r2SCAN+rVV10 run on Ba6S5 (C2/m) finished: atomic volume = 35.3 Å^3/atom
r2SCAN+U run on hexagonal CsNiF3 (P6_3/mmc) finished: atomic volume = 17.6 Å^3/atom; vs experiment: volume = 17.60 Å³/atom (diffraction)
r²SCAN run on MoZnAl2 (I4/mmm) finished: atomic volume = 14.6 Å^3/atom
r²SCAN run on TiTaMnCo (F-43m) finished: atomic volume = 13.7 Å^3/atom